Calculated properties

Compound  Space group  Case  Functional  Result  measured
La₄SbTe₃  Cmmm  -  DFT (r2SCAN)  formation energy -1.79 eV/atom  -
TiV₂CrN₄  P2/m  -  DFT-PBEsol  lattice constant a 5.006 Å; lattice constant b 2.916 Å; lattice constant c 5.048 Å; density 6.171 g/cm³; mean distance to the nearest neighbour 2.048 Å  -
HfWS₄  C2/m  constrained to the HfTiS₄ lattice  r2SCAN+D3(BJ)  mean distance to the nearest neighbour 2.466 Å; mean distance from the W site to its 6 nearest neighbours 2.456 Å  -
Ni₃Sn  Pm3̄m  constrained to the Ni₃Fe lattice  BLYP  magnetic moment 0.00 μB/atom  -
Cu₂CdSnS₄  Pmm2  constrained to the Cu₂CdSnSe₄ lattice  hybrid DFT (HSE06)  theoretical smallest direct gap 0.312 eV  unstrained Cu2CdSnS4 (I-42m): band gap 1.45 eV
Nb₄C₃P  R3̄m  -  DFT-PBEsol  volume 12.2 Å³/atom  -
Y₃CoZn₂  P4/mmm  under 3 GPa  WC  theoretical band gap 0.00 eV  -
Ga₂In₃N₅  C2/m  -  DFT-PBEsol  theoretical smallest direct gap 0.932 eV  -